At the DFT (r2SCAN) level, CaY2Al2 [Pmmn, #59] (without spin polarization) shows a formation enthalpy of -0.34 eV atom⁻¹.

At the r2SCAN, from the optical spectrum level, Zr2BC2 [I4/mmm, #139] shows a free-carrier plasma frequency ωp of 5.52 eV.

At the hybrid DFT (HSE06) level, RbTeO2F [Cm, #8] shows a computed band-gap energy of 3.74 eV.

According to GW (G0W0 from r2SCAN), KI2O5F [Pc, #7] (start: r²SCAN) has a computed band-gap energy of 5.50 eV.

At the r2SCAN+rVV10 level, PtGaO2 [R-3m, #166] shows a width of the transparency window above the lowest plasmon of 0.00 eV, a bandwidth of hyperbolic dispersion of 1.33 eV, a CIE 1976 a,b chroma of 7, a CIELAB lightness of 61, a color coordinate a* of 7 and a b* of -2.

At the crystal optics for second-harmonic generation (r2SCAN+rVV10's bands, shifted to HSE06's gap) level, Rb2(IO3)(NO3) [Pc, #7] (wavelength: 800) shows a spatial walk-off in the optimum phase-matching direction for SHG of 800 nm light of 1.3 °, a Δn at 800 nm of 0.150 and a shortest phase-matching SHG output wavelength of 293 nm.

According to r2SCAN, of the electrons alone, at long wavelengths, Ra2PdZrO6 [R-3m, #166] has an optical index n of 2.339 and an optical birefringence of 0.178.

At the PBEsol, harmonic level, NaGaO2 [R-3m, #166] shows a lowest Γ-point optical phonon frequency (PBEsol, negative if imaginary) of 169 cm-1, a PBEsol wavenumber of the highest mode at q = 0 with no LO-TO correction of 554 cm-1, a lowest phonon frequency at cell-doubling q-points (PBEsol, negative if imaginary) of 77 cm-1, a GGA-PBEsol frequency of the leading phonon instability (negative, 0 if absent) of 0 cm-1, an ω_max (PBEsol phonons) of 605 cm-1 and a PBEsol mean phonon frequency ⟨ω⟩ of 327 cm-1.

According to DFT (r2SCAN), KTlAl2Te4 [Cc, #9] has a density ρ of 4.72 g/cm³, a decomposition energy (negative if stable) of 10 meV per atom and an E_coh of 3.16 eV atom⁻¹.

At the PBEsol, at 300 K with vibrations level, Sr2Pd2Pt2P3 [I-4m2, #119] shows a vibrationally corrected PBEsol equilibrium volume at 300 K of 18.62 Å³/atom.

According to DFT (PBEsol), MnP-type VAs [Pnma] has a magnetic moment per atom of 0.00 μ_B/atom.

According to r2SCAN+rVV10, ZrTi2S6 [C2/m, #12] has an average volume per atom of 20.5 Å³/atom.

According to DFT (r2SCAN), Lu7Y2Pd6Cu [P4/mmm] has an average volume per atom of 21.7 Å³/atom.

According to DFT (r2SCAN), CsCaAuHg3 [P6/mmm, #191] has a formation enthalpy of -0.44 eV atom⁻¹.

At the DFT (r2SCAN) level, NaPF6 [R-3, #148] (remark: without LO-TO splitting) shows a highest phonon wavenumber at q = 0 (without LO–TO splitting) of 815 cm-1.

At the DFT (PBEsol) level, Al2AsHTe [P3m1, #156] shows a magnetic moment per atom of 0.00 μ_B/atom.

At the r2SCAN+rVV10 level, Zr2TiBeN [Cmcm] shows a magnetic moment per atom of 0.00 μ_B/atom.

At the DFT (r2SCAN) level, NaBi [P4/mmm] shows an intermediate-to-maximum principal plasma frequency ratio of 1.

At the r2SCAN, of the electrons alone, at long wavelengths level, Sr2AgBiSe4 [Cmmm] shows an optical birefringence of 0.251 and an optical index n of 3.154.

According to DFT (r2SCAN), Ti28Al16N17 [P3m1, #156] has a formation enthalpy of -1.32 eV atom⁻¹.

At the a calculation of effective masses (r2SCAN on HSE06's structure, without spin-orbit coupling) level, HgTaO3 [C2/m, #12] shows an effective hole mass mh* along the direction of smallest mass of 0.36 mₑ, a highest hole effective mass in any crystal direction of 4.02 mₑ, a vertical energy spacing from the valence band edge to the next band below of 0.84 eV, a minimum energy separation to the next conduction band for states near the CBM of 1.09 eV and a minimum splitting between the top two valence bands near the VBM of 0.69 eV.

At the a learned potential, quasi-harmonic to first order, on a structure that the potential relaxed and DFT didn't level, NaHfZr2N4 [Cmmm, #65] shows a linear thermal expansion coefficient αc at 300 K calculated with a machine learning interatomic potential of 7.0 10⁻⁶/K.

According to DFT (r2SCAN), GaCr3S6 [R3, #146] has an electron effective mass for density of states calculations of 2.69 mₑ, an electron effective mass in the lightest direction of 1.26 mₑ, a maximum directional electron effective mass of 1.27 mₑ, a splitting between the lowest and next conduction bands at the conduction band minimum of 0.43 eV, a DOS effective mass md* for holes of 0.68 mₑ and an effective hole mass mh* along the direction of smallest mass of 0.86 mₑ.

According to DFT (r2SCAN), TiNb2O7 [Cm, #8] has a formation enthalpy of -3.01 eV atom⁻¹.

At the r2SCAN+rVV10 level, CsAuSe3 [C2/c, #15] shows a formation enthalpy of -0.56 eV atom⁻¹.

At the rev-vdW-DF2 level, GaBr3Cl6 [R32, #155] shows a formation enthalpy of -0.46 eV atom⁻¹.

When LiCoO2 (R-3m) is measured, the formation enthalpy is -678.1 kJ/mol (powder, 298 K, high-temperature oxide melt drop solution calorimetry). At the r2SCAN+U level, LiCoO2 [P63mc, #186] (without spin polarization) shows a formation enthalpy of -1.64 eV atom⁻¹.

At the r2SCAN+rVV10 level, KMgH2F [P4/mmm, #123] shows a formation enthalpy of -1.44 eV atom⁻¹.

According to r2SCAN+rVV10, RbBeBr3 [Immm] has a computed direct band gap of 5.17 eV.

According to DFT (r2SCAN), LiCa2Ga [Fm-3m, #225] has a density ρ of 2.49 g/cm³, a decomposition energy (negative if stable) of -4 meV per atom, an E_coh of 2.45 eV atom⁻¹ and a DOS(EF) of 0.55 per eV per atom.

At the r2SCAN+rVV10 level, PtCdSn [F-43m, #216] shows a formation enthalpy of -0.44 eV atom⁻¹.

At the DFT (r2SCAN) level, PrPdSb [F-43m, #216] (temperature: 300) shows a largest principal value of the r2SCAN BTE lattice thermal conductivity tensor at 300 K of 3.22 W/(m·K), a directionally averaged lattice thermal conductivity κl at 300 K for a monoisotopic composition (Peierls–Boltzmann equation, r2SCAN) of 3.26 W/(m·K), a fractional four-phonon contribution to the inverse lifetime of heat-carrying phonons at 300 K from Boltzmann transport theory at the r2SCAN level of 10 % and a phonon mean-free-path at a normalised accumulated thermal conductivity of 0.5 at 300 K (Peierls–Boltzmann equation, r²SCAN) of 21.7 nm.